First-principles data

Q: What does r2SCAN meta-GGA give for GaAl6 [R-3m]?
A: The magnetic moment is 0.0 μB per atom.

Q: What does r2SCAN meta-GGA give for Si3P2 [P3m1]?
A: The mean mass of the heavier carrier is 0.47 mₑ.

Task: estimate the r2SCAN meta-GGA result for Zr3Be3Si2B [P-62m].
Answer: resistivity at 300 K of a square wire 8 nm wide in r2SCAN 28.5 μΩ cm

Task: estimate the r2SCAN meta-GGA result for Nb2Ni3Ge [P6_3/mmc].
Answer: magnetic moment 0.5 μB per atom

As measured, GaO(OH) (orthorhombic, Pnma) has a density of 5.23 g/cm³ (298 K).
Q: What does r2SCAN+D4 give for GaO(OH) [R3m]?
A: The density is 4.90 g/cm³ and the energy above competing phases is 29 meV/atom.

Q: What does r2SCAN+rVV10 give for Zr2TiBeN [Cmcm]?
A: The volume is 15 Å³ per atom.

Q: What does HSE06 hybrid DFT give for CsBa3SnBi [R3m]?
A: The calculated least direct gap is 0.86 eV.

Experiment gives TeO2 (P41212) a cohesive energy of 241.8 kcal/mol. Experiment gives TeO2 (paratellurite, P41212) a density of 5.9 g/cm³ (single crystal, 293 K).
Task: estimate the r2SCAN+rVV10 result for TeO2 [P2_1].
Answer: density 5.80 g/cm³, energy above competing phases 25 meV/atom and cohesive energy 3.83 eV/atom

Q: What does r2SCAN meta-GGA give for Ru3OsB8 [Pmm2]?
A: The density is 8.91 g/cm³, the energy above competing phases is -1 meV/atom, the cohesive energy is 6.67 eV/atom and the states at Fermi level is 0.18 per eV per atom.

Task: estimate the r2SCAN meta-GGA result for hexagonal ZrRuAs.
Answer: magnetic moment 0.0 μB per atom

Task: estimate the r2SCAN meta-GGA result for NaSbO3 [P2/m].
Answer: formation energy -1.6 eV per atom

Q: What does r2SCAN meta-GGA give for NaNbWO6 [Cm] (spin-unpolarized)?
A: The density is 5.35 g/cm³ and the cohesive energy is 6.14 eV/atom.

Task: estimate the r2SCAN meta-GGA result for GaCl3 [R-3c].
Answer: field gradient Vzz at Cl 19.19 10²¹ V/m², asymmetry η of the gradient at Cl 0.62, quadrupole resonance frequency of ³⁵Cl 20.11 MHz and quadrupole coupling of ³⁵Cl 37.90 MHz

Q: What does r2SCAN meta-GGA give for LaIr5Pd2Ga9 [I4mm]?
A: The magnetic moment is 0.0 μB per atom.

Task: estimate the r2SCAN+rVV10 result for Tl2Pb2O3 [I213].
Answer: formation energy -0.9 eV per atom

Task: estimate the r2SCAN+rVV10, averaged at 300 K result for MnS [P6_3/mmc].
Answer: mean hole mass 0.57 mₑ

Q: What does HSE06 hybrid DFT give for ZrPI [R-3m]?
A: The calculated least direct gap is 1.06 eV.

Task: estimate the r2SCAN+rVV10 result for PdIBr [P21/c].
Answer: formation energy -0.3 eV per atom

Task: estimate the r2SCAN meta-GGA result for SnGe2S3 [P3m1].
Answer: electronic permittivity 6.78, lowest optical vibration at Γ 14 cm⁻¹ and highest vibration at Γ, with the longitudinal shift 364 cm⁻¹

Q: What does r2SCAN meta-GGA give for Mg3N [P6_3/mmc]?
A: The volume is 17 Å³ per atom.

Task: estimate the r2SCAN meta-GGA result for PdCu4Al2 [C2/m].
Answer: share of sunlight that a flat surface absorbs 26 %, plasmonic quality −ε1/ε2 at 800 nm 2.13, reflectance at 800 nm 86 %, transmittance of daylight through a film 10 nm thick 53 %, contrast of the reflectance between polarisations at 800 nm 11 points and ratio of the second-greatest to the greatest of the three principal plasma energies 0.84

As measured, CuRhO2 (R-3m) has a band gap of 1.9 eV (3-layer polytype, powder, absorption edge in diffuse reflectance).
Task: estimate the HSE06 hybrid DFT result for delafossite CuRhO2 [R-3m].
Answer: calculated band gap 2.3 eV

Task: estimate the HSE06 hybrid DFT result for NbOCl3 [Pna2_1].
Answer: calculated band gap 3.7 eV

Q: What does r2SCAN meta-GGA give for Li2AlO2F [P63/mmc]?
A: The magnetic moment is 0.0 μB per atom.

Task: estimate the r2SCAN meta-GGA result for NaBa3S3Cl [R3m].
Answer: calculated least direct gap 2.72 eV

Q: What does GGA-PBEsol give for Li2SnGeS4 [Cm]?
A: The change of the mean refractive index with pressure is 115.35 10⁻³ per GPa, the largest stress-optic coefficient is 163.86 per TPa, the largest acousto-optic figure of merit for longitudinal sound is 859.83 10⁻¹⁵ s³/kg and the largest Brillouin figure n⁷p²/ρv is 11389.3 10⁻⁹ m² s/kg.

Q: What does r2SCAN meta-GGA give for CaSiF6 [Fm-3m]?
A: The electronic permittivity is 1.78, the lowest optical vibration at Γ is -34 cm⁻¹ and the highest vibration at Γ, with the longitudinal shift is 836 cm⁻¹.

Task: estimate the HSE06 hybrid DFT result for BeH2 [I-42d].
Answer: calculated least direct gap 7.09 eV

Task: estimate the r2SCAN+rVV10 result for CaInN [P63mc].
Answer: volume 18 Å³ per atom

When CaI2 (P-3m1) is measured, the formation enthalpy is -533.5 kJ/mol (single crystal, 298 K).
Task: estimate the rev-vdW-DF2 result for CaI2 [P-3m1].
Answer: formation energy -1.7 eV per atom

Task: estimate the PBEsol against the same mixture result for BaGe(BO3)2 [R-3] (compare: mixture).
Answer: energy in PBEsol above the mixture of its competing phases 41 meV per atom

When LiBiO2 (Ibam) is measured, the volume is 14.51 Å³/atom (diffraction).
Q: What does r2SCAN meta-GGA give for LiBiO2 [P2/c]?
A: The volume is 15 Å³ per atom.